SevenNet-l3i5 (machine-learned potential) predicts that GeSb4SnZn2 in I-4 has a bulk modulus B of 37 GPa.
r2SCAN meta-GGA predicts that CrGe2 in P6222 has an a of 4.640 angstrom, a lattice parameter c of 6.568 angstrom, a density of 8.025 g cm⁻³ and an average nearest-neighbour interatomic distance of 2.564 angstrom.
DFT (PBEsol) gives InGa2Al3P6 in P-4m2 a mean atomic volume of 21.1 A^3/atom.
HISS predicts that Fe6SnGe in P4/mmm has an electronic DOS in a window of about ±0.2 eV centered on the Fermi energy of 0.282 states/eV per atom, a spin polarization around the Fermi energy of -28.97 % and a maximum spin magnetic moment on a single atom of 3.251 μB.
DFT (PBEsol) predicts that anti-NiAs-type niobium nitride has an electronic DOS in a window of about ±0.2 eV centered on the Fermi energy of 0.205 states/eV per atom, an average band velocity magnitude at E_F of 4.725 10⁵ m/s, an intraband plasma frequency ω_p (isotropic average) of 3.470 eV, a basal-plane Drude plasma energy ħω_p of 3.247 eV, a ħω_p,c of 3.877 eV and a (ρλ)_avg over directions of 20.74 10⁻¹⁶ Ω m². Experimentally, NbN (Fm-3m) has a plasma energy of 9.15 eV (film, Drude-Lorentz fit to a published dielectric function) and a plasma energy of 8.89 eV (film, Drude-Lorentz fit to a published dielectric function).
r2SCAN meta-GGA predicts that molybdenum dinitride in P-6m2 (at 5 GPa) (remark: without LO-TO splitting) has a highest Γ-point phonon frequency of 1114 cm-1.
HSE06 hybrid DFT gives BrCdCl5RbY in P1 a mean atomic volume of 34.4 A^3/atom.
RS-DDH predicts that α-Bi2O5Se ((100) biaxial strain, ε_∥ = +1.6%, ε_⊥ = 0) has a calculated band gap of 4.51 eV.
DFT-LDA gives AgAsCu2S4 in Pmn2_1 a calculated band gap of 0.26 eV.
DFT (PBEsol) predicts that Be2MgS2Se in Cc has an average electronic part of the relative permittivity of 5.255 and a n_avg (long-wavelength limit, mean over directions) of 2.292.
DFT-LDA gives NbC in Cmcm a calculated band gap of 0.00 eV. In experiments on NbC (phase not stated), the band gap is 0 eV (a metal, no gap).
HSEsol+SOC predicts that Mo2Si4TiV in Pmm2 has an electronic DOS in a window of about ±0.2 eV centered on the Fermi energy of 0.395 states/eV per atom.
r2SCAN+SOC predicts that BaCu3 in R-3m has an electronic DOS in a window of about ±0.2 eV centered on the Fermi energy of 0.428 states/eV per atom.
LC-ωPBE predicts that SSeTlY in P-6m2 (-2.4% strain applied along the [0001] axis) has a frequency of the lowest Γ-point optical mode (negative values denote imaginary frequencies) of 36.02 cm-1.
r2SCAN meta-GGA gives ordered Rb2Se0.5Te0.5 in R-3m (-1.2% isotropic strain within the (11-20) plane) a strain energy E_s of 0.949 meV atom⁻¹ and a ⟨σ_∥⟩ (tension positive) of -0.267 GPa.
r2SCAN meta-GGA predicts that F6KNa3Rb2 in C2 has an average electronic part of the relative permittivity of 1.921 and a n_avg (long-wavelength limit, mean over directions) of 1.386.
SG4 gives O8SnSr4Ti in C2/m an average electronic part of the relative permittivity of 4.392 and a n_avg (long-wavelength limit, mean over directions) of 2.096.
r2SCAN meta-GGA predicts that ordered Cd0.2Zn0.8Te in I-4m2 has a frequency of the lowest Γ-point optical mode (negative values denote imaginary frequencies) of 35.21 cm-1, an average κ_L at room temperature of 7.351 W/(m K), a phonon thermal conductivity perpendicular to the c-axis at room temperature of 8.415 W/(m K) and an average κ_L at room temperature (isotopically pure) of 7.552 W/(m K).
r2SCAN meta-GGA predicts that AlCu3NbTi in Amm2 (fixed TiNbRu3Al cell) has an average nearest-neighbour interatomic distance of 2.584 angstrom and a d_avg (Cu site to first-shell neighbours) of 2.822 angstrom.
r2SCAN+rVV10 predicts that hcp iron in P6_3/mmc (-1.5% isotropic strain within the (11-20) plane) has an electronic DOS in a window of about ±0.2 eV centered on the Fermi energy of 1.115 states/eV per atom, an average band velocity magnitude at E_F of 3.922 10⁵ m/s, a strain energy E_s of 9.526 meV atom⁻¹ and a ⟨σ_∥⟩ (tension positive) of -10.67 GPa.
revM06 gives BeCdSeTe in P3m1 a calculated band gap of 2.82 eV.
r2SCAN+D3(BJ) predicts that cubic calcium metasilicate perovskite has a total (electronic + ionic) dielectric constant of 18.9. In experiments on CaSiO3 (wollastonite, P-1), the static permittivity is 6.17 (293 K).
TASK gives magnesium peroxide in Pa-3 a calculated direct gap E_g,dir of 5.344 eV. As measured, MgO2 (Pa-3) has an optical gap of 4.41 eV (nanostructure, UV-Vis absorption).
TPSS predicts that B2NiTi2 in P4/mbm (fixed Ti2RuB2 cell) has an electronic DOS in a window of about ±0.2 eV centered on the Fermi energy of 0.871 states/eV per atom.
PET-OMAD-S (machine-learned potential) gives Au2Cu in I4/mmm a G_Hill of 32.02 GPa, an E_Hill of 89.93 GPa, a Poisson's ratio (Hill) of 0.404, a polycrystalline longitudinal sound velocity of 3.450 km/s, a transverse wave speed c_T in a polycrystalline solid of 1.383 km/s and a Debye temperature from elastic wave velocities of 188.6 K.
HSE06 hybrid DFT gives Ru2VZn in Fm-3m (at 10 GPa) an electronic DOS in a window of about ±0.2 eV centered on the Fermi energy of 0.616 states/eV per atom and an average band velocity magnitude at E_F of 4.529 10⁵ m/s.
MACE-MPA-0 (machine-learned potential) predicts that LaLiS8Y4 in I-4 (remark: doubtful: the cell and its end members may not have kept one structure) has a La5LiS8–Y5LiS8 mixing energy (I-4 endmembers as reference) of 10.02 meV atom⁻¹.
r2SCAN meta-GGA gives Ga2S2Se in I41md a frequency of the lowest Γ-point optical mode (negative values denote imaginary frequencies) of 58.56 cm-1, an average κ_L at room temperature of 4.556 W/(m K), a phonon thermal conductivity perpendicular to the c-axis at room temperature of 4.689 W/(m K), a c-axis lattice thermal conductivity at room temperature of 4.288 W/(m K) and an average κ_L at room temperature (isotopically pure) of 4.625 W/(m K).
DD-r2SCANH predicts that Au3NbSe2Te2 in Cmm2 has a calculated band gap of 1.50 eV.
DFT-LDA predicts that CFO3Rb2Tl in P2_1/m has an electron band mass of 0.78 m_e.
HSE06 hybrid DFT gives B4Nb3Ti in Cm an electronic DOS in a window of about ±0.2 eV centered on the Fermi energy of 0.190 states/eV per atom.
HSE06 hybrid DFT gives MoS2Te2Zr in P-6m2 a net magnetization of 0.00 μ_B/atom.